Calculated properties

formula & symmetry & system & expt. & functional & remark & result \\
\hline
ordered Sc$_{0.625}$Al$_{0.375}$N & P4mm & neutral vacancy on the Sc sublattice (site 3 of 4), 32-atom supercell & - & DFT-HSE06 & - & computed widest gap near the Fermi level 0.556 eV; computed gap between filled and empty levels 0.000 eV \\
La$_2$PdCuGe$_2$ & P$\bar{6}$m2 & (11$\bar{2}$0) slab, film thickness 8.6 Å & - & DFT-HSE06 & - & density of states within about 0.2 eV of the Fermi level 0.677 states/eV per atom \\
Mg$_3$PdZn & - & slab cut parallel to the (110) plane, thickness ≈ 9 Å, indices referred to the ordered cell & - & DFT-PBEsol & - & density of states within about 0.2 eV of the Fermi level 0.423 states/eV per atom \\
SrAuAs & P$\bar{6}$m2 & neutral O in an interstitial position, 36-atom supercell & - & DFT-PBEsol & - & density of states within about 0.4 eV of the Fermi level 0.166 states/eV per atom \\
Tl2O2ClBr & Pmm2 & sheet, 2 layers & - & r²SCAN+D3(BJ) & - & electron effective mass 0.29 electron masses \\
stannite Cu$_2$HgSiTe$_4$ & - & (100) slab, film thickness 6.1 Å & - & DFT (LDA) & - & electron affinity 4.2 eV \\
Ag2UF8 & #139 & - & - & DFT-HSE06 & - & volume 17 Å³ per atom \\
Ta3Au2 & I4/mmm & - & - & DFT-HSE06 & - & volume 18 Å³ per atom \\
Sr$_2$MgRh$_4$Ge$_3$ & C222 & Bi dopant on a Ge site (4-fold site), 1-in-9 replacement & - & SG4 & - & density of states within about 0.4 eV of the Fermi level 0.453 states/eV per atom \\
Y$_2$Pd$_{12}$BiSb & I4/mmm & - & - & rSCAN & - & density of states within about 0.4 eV of the Fermi level 0.422 states/eV per atom \\
MoPt6Ni5 & Immm & (001) surface, 17.1 Å film & - & DFT-PBEsol & - & surface energy 2.4 J/m² \\
inverse perovskite Sc$_3$InN & - & P dopant on a N site, 1-in-8 replacement & - & DFT-r2SCAN & - & density of states within about 0.4 eV of the Fermi level 0.471 states/eV per atom \\
Pd$_3$Al & P4/mbm & - & - & r²SCAN+SOC & - & density of states within about 0.4 eV of the Fermi level 0.539 states/eV per atom \\
Ti3Ir2PdZnIn2 & Amm2 & - & - & WC & doubtful: it includes the strain energy of another functional's geometry & formation energy -0.6 eV per atom \\
MgNi2Sb & Fm-3m & Pd substituting for Ni, 1 in 16 & - & DFT-r2SCAN & - & density of states within about 0.4 eV of the Fermi level 0.442 states/eV per atom \\
VWMoRu & F$\bar{4}$3m & neutral Mo-on-W antisite defect, 32-atom supercell & - & LAK & - & density of states within about 0.4 eV of the Fermi level 0.872 states/eV per atom \\
ordered Ta$_{0.2}$Nb$_{0.8}$ & I4/m & - & - & PET-MAD-S 1.6 (machine-learned potential) & - & lowest optical phonon at the zone centre (negative if imaginary) 104.9 cm⁻¹ \\
Ru$_2$CuAl$_3$ & P4/mmm & (101) slab, film thickness 11.4 Å & - & SOGGA & - & density of states within about 0.2 eV of the Fermi level 0.456 states/eV per atom \\
SrN & C2/m & - & a = 13.46, b = 3.81, c = 6.723 Å (diffraction, on the paper's own axes) & DFT-r2SCAN & - & lattice constant a 13.58 Å; lattice constant b 3.768 Å; lattice constant c 6.730 Å; density 3.933 g/cm³; mean distance to the nearest neighbour 2.229 Å; β of the conventional cell 94.82 ° \\
Ta$_5$Nb$_3$Ru & Imm2 & - & - & DFT-PBEsol & - & formation energy -0.1 eV per atom \\
Zn4S3Se & Cm & neutral S vacancy (site 5 of 6), 32-atom cell, from the pure elements & - & DFT-HSE06 & - & formation energy 4.0 eV \\
2H-VSe2 & P63/mmc & neutral H interstitial, 24-atom cell & - & DFT-r2SCAN & - & net spin moment of the cell 7 μB; largest spin moment on one atom 1.103 μB \\
NbP$_2$ & C2/m & (110) slab, film thickness 12.0 Å & - & vdW-DF3-opt2 & doubtful: it includes the strain energy of another functional's geometry & surface energy 1.9 J/m² \\
CoPt$_2$Ni$_9$ & P4/mmm & Ga dopant on a Pt site, 1-in-8 replacement & - & DFT-r2SCAN & - & density of states within about 0.4 eV of the Fermi level 1.018 states/eV per atom; spin polarisation near the Fermi level -69.37 %; net spin moment of the cell 37.07 μB; largest spin moment on one atom 2.091 μB \\
CaLu$_2$O$_4$ & Fd$\bar{3}$m & neutral vacancy on the Lu sublattice, 28-atom supercell & - & DFT-r2SCAN & - & mean outward shift of the defect site's first shell of neighbours 0.324 Å; largest shift of a host atom 0.338 Å \\
Co$_3$CuAl$_2$ & P4mm & - & - & DFT-r2SCAN & - & formation energy -0.2 eV per atom \\
Zr$_3$N$_4$ & R$\bar{3}$m & neutral vacancy on the N sublattice (4-fold site), 28-atom supercell, N-rich conditions & - & BEEF-vdW & doubtful: it includes the strain energy of another functional's geometry & formation energy 2.0 eV \\
CdClI & - & Br dopant on a Cl site in a sheet, 1-in-12 replacement & - & r²SCAN+SOC & doubtful: it includes the strain energy of another functional's geometry & substitution energy 0.3 eV \\
V4N2PAs & P-6m2 & (11-20) surface, 4.5 Å film & - & PBEsol+DMFT & - & largest lasting moment of a d shell in the paramagnet 0.509 μB; largest instantaneous moment of a d shell 1.860 μB; mass enhancement of the quasiparticles 1.395 \\
Pd$_{13}$Si$_2$ & P$\bar{1}$ & - & - & MACE-MPA-0 (machine-learned potential) & - & formation energy -0.3 eV per atom \\
ScZrRu2 & Fm-3m & (110) surface, 9.0 Å film & - & r²SCAN+rVV10 & doubtful: it includes the strain energy of another functional's geometry & surface energy 2.6 J/m² \\
Ti4TaRu3Al2 & P4mm & (110) surface, 4.3 Å film & - & BEEF-vdW & doubtful: it includes the strain energy of another functional's geometry & surface energy 2.0 J/m² \\